First-principles data

| crystal | space group | system | method | result | experiment |
|---|---|---|---|---|---|
| silver indium ditelluride | P3m1 | - | OFR2 | density of states within about 0.2 eV of the Fermi level 0.150 states/eV per atom | - |
| Ni2AuCd | P4/mmm | -0.5% uniaxial strain along [100] | LDA | density of states within about 0.2 eV of the Fermi level 0.771 states/eV per atom; mean Fermi velocity 3.395 10⁵ m/s; energy relative to the unstrained cell 0.127 meV/atom; uniaxial stress, positive in tension -0.268 GPa | - |
| Y$_{2}$CoGa$_{3}$ | Cm | - | r2SCAN | density of states within about 0.2 eV of the Fermi level 0.666 states/eV per atom; Drude plasma energy (mean over directions) 3.397 eV; resistivity times mean free path, ρλ (mean over directions) 16.04 10⁻¹⁶ Ω m² | - |
| Mg3Nd | Fm-3m | - | HSE06 | density of states within about 0.2 eV of the Fermi level 1.677 states/eV per atom; spin polarisation near the Fermi level 63.10 %; largest spin moment on one atom 3.727 μB | ordered moment 1.3 μB (for Nd, 2 K, neutron diffraction) |
| trigonal BaSi2 | P-3m1 | -1.6% uniaxial strain along [11-20] | rMS-RPBEl | density of states within about 0.2 eV of the Fermi level 0.270 states/eV per atom; mean Fermi velocity 5.630 10⁵ m/s; energy relative to the unstrained cell 1.995 meV/atom; uniaxial stress, positive in tension -1.579 GPa | - |
| CoTeI | Pmmn | +1.6% uniaxial strain along [100] | SCAN | density of states within about 0.2 eV of the Fermi level 0.307 states/eV per atom | - |
| Au4Ag3 | I4/mmm | - | HISS | density of states within about 0.2 eV of the Fermi level 0.241 states/eV per atom | - |
| MgZr$_{3}$N | Pmmm | uniaxially strained by -1.2% along [100] | PBEsol | density of states within about 0.2 eV of the Fermi level 0.621 states/eV per atom; energy relative to the unstrained cell 1.739 meV/atom; uniaxial stress, positive in tension -2.248 GPa | - |
| WAl$_{2}$Cu | P4/mmm | - | SG4 | density of states within about 0.2 eV of the Fermi level 0.487 states/eV per atom | - |
| orthorhombic nickel monogermanide | - | (001) in-plane biaxial strain of -2% | HSE06 | density of states within about 0.2 eV of the Fermi level 0.207 states/eV per atom; mean in-plane stress, positive in tension -5.854 GPa | - |
| TiSn$_{2}$Se$_{6}$ | C2/m | - | LDA | density of states within about 0.2 eV of the Fermi level 0.296 states/eV per atom | - |
| CoAuIn | Imma | - | HSE06 | density of states within about 0.2 eV of the Fermi level 0.414 states/eV per atom; shear modulus (Hill average) 56.09 GPa; Young's modulus (Hill average) 145.0 GPa; Poisson's ratio (Hill average) 0.293; longitudinal speed of sound in a polycrystal 4.109 km/s; transverse speed of sound in a polycrystal 2.225 km/s | - |
| NbMoSe$_{3}$Te | P3m1 | (0001) in-plane biaxial strain of -3% | r²SCAN+D3(BJ) | density of states within about 0.2 eV of the Fermi level 0.544 states/eV per atom; energy relative to the unstrained cell 25.33 meV/atom; mean in-plane stress, positive in tension -6.262 GPa | - |
| ZrAgGa$_{2}$ | P4/mmm | - | PBEsol | density of states within about 0.2 eV of the Fermi level 0.351 states/eV per atom; mean Fermi velocity 6.280 10⁵ m/s; shear modulus (Hill average) 57.54 GPa; Young's modulus (Hill average) 148.4 GPa; elastic constant C11 175.6 GPa; elastic constant C12 87.98 GPa | - |
| TaRu$_{2}$Ge | Fm$\bar{3}$m | - | r2SCAN | density of states within about 0.2 eV of the Fermi level 1.320 states/eV per atom; mean Fermi velocity 1.944 10⁵ m/s; Drude plasma energy (mean over directions) 3.712 eV; resistivity times mean free path, ρλ (mean over directions) 10.32 10⁻¹⁶ Ω m² | - |
| Mo$_{2}$SnC | P$\bar{6}$m2 | constrained to the Mo$_{2}$GaC lattice | SCAN | density of states within about 0.2 eV of the Fermi level 0.687 states/eV per atom; mean Fermi velocity 4.716 10⁵ m/s | - |
| BaLaCu$_{2}$Ge$_{2}$ | P4mm | - | HSE12s | density of states within about 0.2 eV of the Fermi level 0.369 states/eV per atom | - |
| YCu$_{2}$Ga$_{3}$ | P6/mmm | - | HSEsol | density of states within about 0.2 eV of the Fermi level 0.225 states/eV per atom | - |
| LaRu$_{2}$GeP | I4mm | - | optB88-vdW | density of states within about 0.2 eV of the Fermi level 0.460 states/eV per atom | - |
| FeRh$_{2}$In | P4/mmm | 3 GPa | HSE06 | density of states within about 0.2 eV of the Fermi level 0.165 states/eV per atom; spin polarisation near the Fermi level 51.22 %; largest spin moment on one atom 3.739 μB | - |
| Sr2TaO4 | I4/mmm | at 2 GPa | TM | density of states within about 0.2 eV of the Fermi level 0.365 states/eV per atom | - |
| Ir$_{2}$Cu$_{2}$Pd | R$\bar{3}$m | - | mBEEF | density of states within about 0.2 eV of the Fermi level 0.705 states/eV per atom | - |
| Ca$_{2}$FeAgO$_{6}$ | R$\bar{3}$ | constrained to the Sr$_{2}$FeAgO$_{6}$ lattice | PBEsol | density of states within about 0.2 eV of the Fermi level 0.487 states/eV per atom; spin polarisation near the Fermi level 6.29 %; largest spin moment on one atom 2.360 μB | - |
| Ti2AlSn | I-4m2 | - | PBEsol | density of states within about 0.2 eV of the Fermi level 0.661 states/eV per atom; mean Fermi velocity 3.305 10⁵ m/s; shear modulus (Hill average) 70.04 GPa; Young's modulus (Hill average) 175.5 GPa; elastic constant C11 189.2 GPa; elastic constant C12 128.0 GPa | - |